Computed values

We ran HSE06, corrected for spin-orbit coupling on KAg2SbS4 (I-42m) and found that its ΔHf is -0.47 eV per atom.
As measured, NaNO2 (Imm2) has a formation enthalpy of -359.4 kJ/mol (298 K). We ran vdW-DF2 on ferroelectric NaNO2 and found that its ΔHf is -0.98 eV per atom.
As measured, NaClO3 (P213) has a formation enthalpy of -358.6 kJ/mol (298 K). When NaClO3 (P213) is calculated with vdW-DF-cx, the ΔHf is -0.76 eV per atom.
When MnS (Fm-3m) is measured, the formation enthalpy is -214 kJ/mol (298 K, thermochemical tables). We ran LAK on alabandite (MnS) and found that its ΔHf is -1.14 eV per atom.
As measured, WCl4 (C2/m) has a formation enthalpy of -443 kJ/mol, or -0.918 eV/atom (298 K). We ran r2SCAN+rVV10 on WCl4 (C2/m) and found that its ΔHf is -1.11 eV per atom.
When hexagonal perovskite Ba3MgSb2O9 is calculated with r2SCAN, corrected for spin-orbit coupling, the ΔHf is -2.53 eV per atom.
When filled skutterudite CeOs4P12 is calculated with DFT (LDA), the ΔHf is -0.72 eV per atom.
Experiment gives CdSO4 (Pmn21) a formation enthalpy of -933.2 kJ/mol (powder, standard thermochemical table). We ran hybrid DFT (HSE06) on α-CdSO4 (Pmn21) and found that its ΔHf is -1.45 eV per atom.